DFT results

Task: estimate the HSE12+SOC result for LaPd4Zn2 (No. 139).
Answer: density of states within about 0.2 eV of the Fermi level 0.297 states/eV per atom

Q: What does DFT-PBEsol give for YHf2B6 (No. 191) (remark: without LO-TO splitting)?
A: The highest zone-center phonon frequency is 813 cm⁻¹.

Task: estimate the DFT-PBEsol result for AlNi2Cu3 (No. 191).
Answer: elastic constant C33 307.6 GPa, elastic constant C44 51.07 GPa, Poisson's ratio (Hill average) 0.330, longitudinal speed of sound in a polycrystal 5.701 km/s, transverse speed of sound in a polycrystal 2.874 km/s and elastic Debye temperature 414.6 K

Task: estimate the r²SCAN+D3(BJ) result for 3R-Lu2CCl2 (at 3 gigapascals).
Answer: lattice constant a 3.542 Å, lattice constant c 26.12 Å, density 7.600 g/cm³, mean distance to the nearest neighbour 2.515 Å, shortest distance from C to its first shell of neighbours 2.415 Å and longest distance from C to its first shell of neighbours 2.415 Å
In the lab, Lu2CCl2 (3R, R-3m) at ambient pressure shows a = 3.602, c = 27.16 Å.

Task: estimate the PET-OMat-S (machine-learned potential) result for Sr2CaO3 (No. 164) ((0001) biaxial strain, ε = -0.5%).
Answer: volume 16.3 Å³ per atom

Task: estimate the DFT-PBEsol result for AgCu3In2 (P3m1).
Answer: bulk modulus 97 GPa

Task: estimate the DFT-PBEsol result for MgBiS2Br (No. 12).
Answer: volume 23.2 Å³ per atom

Q: What does hybrid DFT (HSE06) give for Mg2ZnTe3 (No. 164) (remark: doubtful: it includes the strain energy of another functional's geometry)?
A: The formation energy is -0.71 eV per atom.

Task: estimate the DFT-PBEsol result for Ti3TaNi2 (No. 42) (remark: without LO-TO splitting).
Answer: highest zone-center phonon frequency 320 cm⁻¹

Task: estimate the optB88-vdW result for GeSi4C5 (No. 119) (lattice parameters set to SnSi4C5 values).
Answer: theoretical band gap 1.80 eV

Q: What does SOGGA give for Co2Ni2GePb (P4mm)?
A: The density of states within about 0.2 eV of the Fermi level is 1.131 states/eV per atom, the spin polarisation near the Fermi level is -59.72 % and the largest spin moment on one atom is 0.969 μB.

Q: What does DFT (r2SCAN) give for Zn2GeSiSb3As (No. 1)?
A: The theoretical smallest direct gap is 0.529 eV.

Q: What does r²SCAN+D3(BJ)-ATM give for potassium fluorozirconate (K2ZrF6) (No. 162)?
A: The volume is 17.9 Å³ per atom.
In experiments on K2ZrF6 (Cmcm), the volume is 14.46 Å³/atom (diffraction).

Q: What does DFT-PBEsol give for Nb2AlSiGe (No. 44)?
A: The bulk modulus is 160 GPa.

Q: What does AM05 give for TaMn3Ge2C2 (No. 156)?
A: The theoretical band gap is 0.00 eV.

Q: What does DFT-PBEsol give for HgCdTe2 (No. 26) (remark: without LO-TO splitting)?
A: The highest zone-center phonon frequency is 150 cm⁻¹.

Task: estimate the DFT (LDA) result for Ta2W5 (No. 166).
Answer: density of states within about 0.2 eV of the Fermi level 0.367 states/eV per atom

Task: estimate the AM05 result for Nb2B3 (No. 44).
Answer: volume 10.5 Å³ per atom

Q: What does MACE-MPA-0 (machine-learned potential) give for Nb5Cu (Cmmm) (remark: without LO-TO splitting)?
A: The highest zone-center phonon frequency is 219 cm⁻¹.

Task: estimate the vdW-DF-cx result for Zr2AuCu (No. 25).
Answer: density of states within about 0.2 eV of the Fermi level 1.069 states/eV per atom and mean Fermi velocity 2.777 10⁵ m/s

Q: What does EAM (force field) give for PdAuAg (I4mm) (remark: without LO-TO splitting)?
A: The highest zone-center phonon frequency is 160 cm⁻¹.

Q: What does GFN1-xTB (tight binding) give for In6NP4As (No. 156)?
A: The elastic constant C44 is 10.84 GPa, the Poisson's ratio (Hill average) is 0.369, the Vickers hardness (empirical estimate) is 2.710 GPa, the longitudinal speed of sound in a polycrystal is 4.183 km/s, the transverse speed of sound in a polycrystal is 1.903 km/s and the elastic Debye temperature is 217.9 K.

Q: What does evGW0@r²SCAN give for MgAl2Se4 (No. 121)?
A: The theoretical band gap is 3.83 eV.

Q: What does DFT-PBEsol give for CdZnS2 (R3m) (-0.8% uniaxial strain along [0001]) (remark: without LO-TO splitting)?
A: The highest zone-center phonon frequency is 328 cm⁻¹.